DFT results

We ran PBEsol on YSc4AlN6 (space group Pmmm) and found that its shear modulus (VRH average) is 150.5 GPa, its VRH-averaged elastic modulus E is 363.2 GPa, its Hill-averaged Poisson ratio is 0.207, its longitudinal wave velocity of the polycrystalline aggregate is 9.351 km/s, its isotropic aggregate VS is 5.686 km/s and its θD from elastic constants is 833.7 K.
When Pd2In (space group Fd-3m) (on the lattice of Ni2In) is calculated with LDA, the density of states N(E) averaged over approximately EF ± 0.2 eV is 0.582 states/eV per atom.
We ran MS-B86bl on TaRuAs (space group F-43m) and found that its hole conductivity effective mass (directional harmonic mean) is 0.620 m₀.
We ran PBEsol on stannite-type Ag2ZnSnS4 (remark: doubtful: the gap is so narrow that the bands may be crossed or inverted) and found that its calculated energy band gap is 0.14 eV.
We ran PBE0 on fergusonite YTaO4 (space group C2/c) (+3% uniaxial strain along [100], other dimensions held) and found that its calculated energy band gap is 6.59 eV. Measurements on unstrained YTaO4 (C2/c) find a band gap of 5.0 eV (transmittance).
We ran MACE-MPA-0 (machine-learned potential) on Nb3W3Ge2Si (space group P-62m) and found that its shear modulus (VRH average) is 89.12 GPa, its VRH-averaged elastic modulus E is 236.8 GPa, its C11 is 355.6 GPa, its C12 is 171.9 GPa, its C13 is 176.6 GPa and its C33 is 313.5 GPa.
We ran LAK on InCl2Br (space group C2/m) (+4.5% shear strain between [010] and [001]) and found that its calculated minimum direct band gap is 4.150 eV.
When SnPb3Ge4Si4 (space group P1) is calculated with r2SCAN, the average bond length from Pb to its 4 closest atoms is 2.752 angstrom.
We ran HSE06 on CsRbK2CuAs2 (space group R3m) and found that its magnetic moment is 0.14 Bohr magnetons per atom.
We ran r2SCAN on SrTaNO2 (space group Ima2) and found that its heat of formation is -2.68 eV atom⁻¹.
We ran LDA on chalcopyrite InGaP2 (space group I-42d) and found that its heat of formation is -0.30 eV atom⁻¹.
When rhombohedral KNbO3 is calculated with HSE12, the calculated minimum direct band gap is 5.308 eV.
When Heusler NbCo2Al (space group Fm-3m) (+1.6% biaxial strain in the (001) plane) is calculated with rSCAN, the magnetic moment is 0.50 Bohr magnetons per atom. When unstrained NbCo2Al (Fm-3m) is measured, the saturation moment per atom is 0.338 μB (at 4.2 or 5 K).
When BiOF (space group P63mc) is calculated with SevenNet-l3i5+D3(BJ) (machine-learned potential), the cell volume per atom is 13.8 Å3/atom. In experiments on BiOF (P4/nmm), the volume is 14.66 Å³/atom (diffraction).
We ran HSE12 on PdNi2Sn4 (space group R-3m) (at 16 GPa) and found that its calculated energy band gap is 0.00 eV.
We ran rMS-RPBEl on ScMoN3 (space group Ama2) (+3% biaxial strain in the (100) plane) and found that its cell volume per atom is 13.9 Å3/atom.
When Rb3YCl6 (space group R-3) (on the lattice of Rb3LaCl6) is calculated with PBEsol (remark: without LO-TO splitting), the highest phonon wavenumber at q = 0 (without LO–TO splitting) is 250 cm-1.
When CuInSe2 (space group P3m1) is calculated with PBEsol, the cell volume per atom is 24.1 Å3/atom. Experimentally, CuInSe2 (I-42d) has a volume of 24.26 Å³/atom (diffraction).
When TaWV2Ge2 (space group P4mm) is calculated with SCAN, the density of states N(E) averaged over approximately EF ± 0.2 eV is 0.642 states/eV per atom.
We ran optPBE-vdW on BaAuAgSnGe (space group C2) and found that its density of states N(E) averaged over approximately EF ± 0.4 eV is 0.419 states/eV per atom.
When ZrSe2I2 (space group C2/m) (+2% biaxial strain in the (001) plane) is calculated with HSE06+D3(BJ), the cell volume per atom is 31.1 Å3/atom.
We ran PBEsol on Zr5ScRu2Pt4 (space group I4mm) and found that its density of states N(E) averaged over approximately EF ± 0.4 eV is 0.713 states/eV per atom, its frequency of the highest optical mode at Γ in the computed cell is 256.1 cm-1 and its E_mix (ref. Sc3RuPt2 and Zr3RuPt2, both P4/mmm) is -1.935 meV atom⁻¹.
When Li3N (space group Pm-3m) is calculated with r2SCAN, the cell volume per atom is 14.4 Å3/atom. Experiment gives Li3N (P6/mmm) a volume of 11.36 Å³/atom (diffraction).
We ran optB86b-vdW on BaNi3O4 (space group Cmmm) and found that its density of states N(E) averaged over approximately EF ± 0.2 eV is 0.559 states/eV per atom, its spin polarization near EF is -62.67 % and its largest local magnetic moment (spin contribution) is 0.953 μB.
We ran LAK on BaCrNiAs2 (space group I-4m2) (at 12 GPa) (remark: doubtful) and found that its magnetic moment is 0.40 Bohr magnetons per atom.
We ran r2SCAN on ZrMnCoGe (space group F-43m) (remark: without LO-TO splitting) and found that its highest phonon wavenumber at q = 0 (without LO–TO splitting) is 259 cm-1.
When cinnabar (HgS) (space group P3221) is calculated with r2SCAN+rVV10, the cell volume per atom is 24.0 Å3/atom. Measurements on it find a volume of 23.55 Å³/atom (diffraction).
We ran r2SCAN on ZrTi2AlIn2 (space group I4/mmm) and found that its lowest Γ-point phonon frequency excluding acoustic modes (imaginary reported as negative) is 78.64 cm-1.
When LaAg2GaS4 (space group I-4) is calculated with PBEsol, the lowest Γ-point phonon frequency excluding acoustic modes (imaginary reported as negative) is 24.45 cm-1, the mean clamped-ion dielectric constant is 7.055 and the n_avg (long-wavelength limit, mean over directions) is 2.656.
We ran r2SCAN on BaBS3 (space group P1) and found that its lowest Γ-point phonon frequency excluding acoustic modes (imaginary reported as negative) is 49.37 cm-1, its mean clamped-ion dielectric constant is 4.310 and its n_avg (long-wavelength limit, mean over directions) is 2.076.
When Au2ZnAsS4 (space group I-42m) is calculated with HSE06, the heat of formation is -0.07 eV atom⁻¹.
We ran r2SCAN on Na3Sr2CaAsSb2 (space group Amm2) and found that its cell volume per atom is 29.4 Å3/atom.